Q: What does PBE give for the (100) surface of SiGe in Iba2 (10.2 Å film, hydrogen-capped)?
A: The ionization energy is 4.15 eV.

Task: estimate the PBE result for a two-dimensional crystal of WMoO6 in Pmn21 (number of layers: 1) (remark: doubtful).
Answer: electron affinity 7.65 eV

Q: What does PBEsol give for Hf2Zr2N3 in R3m?
A: The lattice constant a is 3.193 Å and the lattice constant c is 31.49 Å.

Task: estimate the PW91 result for the (10-10) face of wurtzite CdTe (thickness t = 16.1 Å).
Answer: electron affinity 4.27 eV
In the lab, CdTe (cubic, F-43m) shows an electron affinity of 4.4 eV.

Q: What does PBE give for Se on a lattice site in trigonal Te in P3221 (site fraction 1/27) (remark: doubtful: it includes the strain energy of another functional's geometry)?
A: The substitution energy is 0.07 eV.

Q: What does r2SCAN+D4 give for the (101) face of bct C in I4/mmm (film thickness: 10.8 Å, termination: H) (remark: doubtful: it includes the strain energy of another functional's geometry)?
A: The surface energy relative to the bulk and H2 molecules is -0.477 J/m².

Task: estimate the rev-vdW-DF2 result for ScGeBiTe4 in R3m.
Answer: calculated band gap 0.66 eV

Task: estimate the LDA result for Pb substituting for Sb in pyrargyrite (Ag3SbS3) (site fraction 1/4).
Answer: calculated gap between filled and empty levels 0.000 eV

Q: What does PBEsol give for C substituting for N (next to 1 Ga and 3 In) in InGaAlN3 in P3m1 (site fraction 1/18) (remark: doubtful: the moment doesn't fit the electron count, so bands are partly filled on this k-mesh)?
A: The net spin moment of the cell is 0.750 μB and the largest spin moment on one atom is 0.224 μB.

Q: What does SevenNet-0 (machine-learned potential) give for In2GaAl3P2N4 in P1?
A: The formation energy is -0.46 eV/atom.

Q: What does PET-OMAD-S (machine-learned potential) give for the (100) face of LaAgOS in P4/nmm (thickness t = 4.0 Å)?
A: The surface energy is 0.46 J/m2.

Q: What does PBEsol give for Ta2Si in I4/mcm?
A: The lattice constant a is 6.144 Å and the lattice constant c is 5.044 Å.
Experimentally, it has a = 6.157, c = 5.039 Å (Al2Cu type, tetragonal).

Q: What does r²SCAN give for Sb substituting for Se (site 3 of 3) in InGa3TeSe3 in P3m1 (1 in 12) (remark: doubtful)?
A: The net spin moment of the cell is 0.493 μB and the largest spin moment on one atom is 0.042 μB.

Task: estimate the LDA result for the (001) surface of rock-salt MnO in Fm-3m (13.3 Å film) (remark: not the ground state; doubtful: it includes the strain energy of another functional's geometry).
Answer: surface energy 1.14 J/m2

Task: estimate the PBEsol result for the (11-20) surface of HfZrN2 in P-6m2 (6.3 Å film).
Answer: work function 3.88 eV

Q: What does PBEsol give for Li3Cl2I in I4/mmm?
A: The hole mass (harmonic mean over directions) is 0.614 m_e.

Task: estimate the PBE result for the (100) surface of ZnSiO3 in C2/m (11.8 Å film) (remark: doubtful: it includes the strain energy of another functional's geometry).
Answer: surface energy 1.41 J/m2

Task: estimate the PBE+D3(BJ) result for NbSe2 in P63/mmc.
Answer: volume 21.2 Å³/atom
Measurements on it find a volume of 21.44 Å³/atom (diffraction).

Task: estimate the PBE result for the (010) face of FeTeS in Pmn21 (thickness t = 14.6 Å) (remark: doubtful).
Answer: surface energy 1.10 J/m2

Task: estimate the PET-MAD-S 1.6 (machine-learned potential) result for Cd3F2Br3Cl in Fmm2.
Answer: volume 29.3 Å³/atom

Q: What does PBE give for Zn substituting for Be (site 5 of 10) in Be24HfMn in C2/m (site fraction 1/24)?
A: The lattice constant a is 8.505 Å, the lattice constant b is 7.403 Å, the lattice constant c is 8.427 Å, the mean distance from the doped site to its 14 nearest neighbours is 2.460 Å and the change in volume per atom is 2.842 %.

Task: estimate the AM05 result for Cs3RbF4 in Pm-3m.
Answer: mean electron effective mass 0.43 m_e

Q: What does PBEsol give for Fe2RuPb in Fm-3m?
A: The volume is 14.5 Å³/atom.

Q: What does r²SCAN give for the (100) surface of Nb2AsP in Imm2 (10.2 Å film)?
A: The density of states within about 0.2 eV of the Fermi level is 0.526 states/eV per atom.

Q: What does HSE06@PBE give for the (001) face of alpha-cristobalite SiO2 (thickness t = 7.0 Å)?
A: The electron affinity is 4.07 eV.
Experiment gives SiO2 (amorphous) an electron affinity of 0.9 eV (298 K).

Q: What does PBE give for SnSiGe2 in R3m?
A: The volume is 25.8 Å³/atom.

Q: What does PBE+D3(BJ) give for the (010) face of GaAlB2N4 in Cm (thickness t = 4.2 Å)?
A: The electron affinity is 3.93 eV.

Q: What does PBEsol give for a (10-10) film of ZnO (about 11 Å thick, with Mg for the outermost Zn)?
A: The ionization energy is 5.14 eV.

Q: What does PBE give for YSc4N5 in C2/m?
A: The shortest distance between two atoms is 2.200 Å.

Task: estimate the PBEsol result for ScInN2 in P3m1.
Answer: volume 14.8 Å³/atom

Task: estimate the rev-vdW-DF2 result for In substituting for Sn (next to 1 S and 5 Se) in a sheet of Sn2PtSSe5 (doped with 25% indium) (remark: doubtful).
Answer: work function 6.04 eV

Q: What does PBEsol give for the (001) surface of Ag in Fm-3m (16.0 Å film)?
A: The work function is 4.40 eV.
When it is measured, the work function is 4.64 eV (fcc, single crystal, (001) face).